| crystal | space group | case | functional | calculated least direct gap [eV] | observed |
|---|---|---|---|---|---|
| fluorite-type SrF2 | - | using the r²SCAN-relaxed structure | G0W0@r²SCAN | 11.20 | - |
| bowieite (Rh2S3) | - | using the r²SCAN-relaxed structure | CAM-B3LYP | 3.67 | band gap 0.8 eV (300 K, thermal activation) |
| orthorhombic Cu3SbSe3 | Pnma | - | DFT-HSE06 | 1.73 | - |
| gamma-Ag2WO4 | Fd-3m | on the r2SCAN structure | DD-r²SCANH with spin-orbit coupling | 4.10 | band gap 3.21 eV (powder, diffuse reflectance) |
| Tl2Cu2SnS4 | Ibam | - | vdW-DF-cx | 0.58 | - |
| beryllonite (NaBePO4) | P21/c | - | r²SCAN0 | 8.95 | - |
| monoclinic CuCd(SeO3)2 | P2_1/c | - | MS2 | 2.08 | - |
| SrBi2O6 | P-31m | - | LAK | 1.88 | - |
| hexagonal BaMnO3 | P6_3mc | geometry: r2SCAN+U | B3LYP | 4.18 | - |
| orthorhombic SiSe2 | - | structure relaxed with r2SCAN+rVV10 | DFT-HSE06 | 2.85 | - |
| wurtzite BeO | P63mc | on the r2SCAN structure | CAM-B3LYP | 13.15 | band gap 10.6 eV (wurtzite) |
| 2-MnP4 | P-1 | on the r2SCAN structure | HSE06 with spin-orbit coupling | 1.68 | MnP4 (monoclinic 8-layer (8L), C2/c): band gap 0.28 eV (single crystal, thermal gap, twice the resistivity activation energy, resistivity vs temperature) |